GGA-PBEsol gives SrNiGe₂ (Cmcm) (biaxially strained by -1.2% in the (010) plane) a V/N of 19 Å3/atom. LDA gives niobium(II) sulfide (P-6m2) a V/N of 15 Å3/atom. Measurements on it find a volume of 15.55 Å³/atom (diffraction). HSE gives TaNbC2 (P-6m2) (at 20 GPa) a V/N of 10 Å3/atom. r²SCAN gives Fe₁₃Ni (Amm2) (biaxially strained by +1.5% in the (100) plane) (remark: doubtful: it relaxed to a cell whose proportions differ from the given one's by over 8%) a V/N of 12 Å3/atom.